Computed values

Ba6O12Te (space group R-3) / HSE06 / calculated smallest direct gap 3.94 eV
CuS2Zn (space group P-3m1) / r2SCAN / volume 18 A^3/atom
30 nm of Si with 1×10²¹ cm⁻³ As on 1×10¹⁸ cm⁻³ B, after 0.0086 s at 1250 °C with 3 times the interstitials / PBEsol / extent of dopant drive-in 4.14 nm / Rsh 176 Ω/sq / doping abruptness at the junction 0.562 nm/decade / active doping level at the surface 26.6 10¹⁹ cm⁻³
B2 BeCo(100) surface / PET-MAD, on a structure that it relaxed and DFT didn't / adsorption energy of atomic chlorine with the structure optimized and evaluated by a machine-learning potential -2.15 eV / MLIP adsorption energy of OH (MLIP-relaxed structure) -1.09 eV / MLP-predicted Ead of Cl minus that of OH on the MLP-relaxed structure -1.05 eV
lithium nitride (space group P6_3/m) / r2SCAN / mass density 1.40 g/cc / E_coh per atom 2.79 eV atom⁻¹ / total density of states (TDOS) at EF 0.024 per eV per atom; vs expt.: Li3N (P6/mmm): density 1.28 g/cm³
SmPd2Si2 (space group I4/mmm) / r2SCAN / mass density 8.02 g/cc / energy relative to competing phases -72 meV atom⁻¹ / total density of states (TDOS) at EF 0.43 per eV per atom
Bi2Ca3Mg2Te2 (space group R-3m) / r2SCAN / net magnetization 0.0 Bohr magnetons per atom
Ir2PdPt2 (space group I4/mmm) / r2SCAN / net magnetization 0.0 Bohr magnetons per atom
HfO2: monoclinic HfO2 with 2 N and 1 Si added, and 1 Hf and 1 O removed, structure 8faf3f / PBEsol / energy difference ΔE with respect to the starting configuration -0.87 eV
CdIr2Se4 (space group Fd-3m), interstitial H / r2SCAN, against HSE06's band edges / donor ionization energy 0.61 eV / acceptor level of interstitial hydrogen above the valence-band maximum 1.07 eV / ionisation energy of the defect's deepest level with respect to the closer band edge 0.61 eV
Ba4Ge4H (space group Pmmn) / r2SCAN+rVV10 / net magnetization 0.0 Bohr magnetons per atom
delafossite AgO2Sc / HSE06 / formation energy -2.4 eV atom⁻¹
CuLaSn (space group P6_3/mmc) / r2SCAN / volume 25 A^3/atom
Na3SnSbO6 (space group P1) / r2SCAN / calculated smallest direct gap 3.40 eV
H|Si3|F at +1.2% strain with 15×10¹² electrons per cm² / r2SCAN / ΔEg (Stark) -55 meV
AlGeTc (space group Fdd2), interstitial H / r2SCAN / single-atom hydrogen binding energy in the host -1.33 eV / relaxation volume Ω_rel of an interstitial hydrogen atom 3.9 Å^3 / change in total magnetic moment of the cell on adding one H atom 0.00 Bohr magnetons
HT-GePtTi(101) surface (space group Pnma) / r2SCAN / WF 4.2 eV
Ce3In (space group Pm-3m) / PBE / maximum on-site magnetic moment 0.96 Bohr magnetons / saturation magnetisation μ_0M_s 0.34 T / absolute value of the spin polarization at EF 44 % / FM stabilisation energy against the most favourable competing order 19 meV per magnetic atom
BaGeRu (space group Cmcm) / r2SCAN / volume 31 A^3/atom
RhY2 (space group I4/mcm) / PBE / mass density 6.28 g/cc / energy relative to competing phases 48 meV atom⁻¹ / E_coh per atom 5.30 eV atom⁻¹ / total density of states (TDOS) at EF 1.15 per eV per atom
PaTe3 (space group P21/m) / rev-vdW-DF2 / volume 32 A^3/atom
2H-tantalum disulfide / rev-vdW-DF2 / formation energy -1.1 eV atom⁻¹; vs expt.: formation enthalpy -1.223 eV/atom (powder, Kubaschewski's thermochemical tables)
Br2NY2 (space group P-3m1), non-spin-polarized / rev-vdW-DF2 / mass density 5.27 g/cc / total density of states (TDOS) at EF 0.295 per eV per atom
I4PtRb2 (space group P4/mmm) / r2SCAN+rVV10 / mass density 4.72 g/cc / energy relative to competing phases 46 meV atom⁻¹ / E_coh per atom 2.97 eV atom⁻¹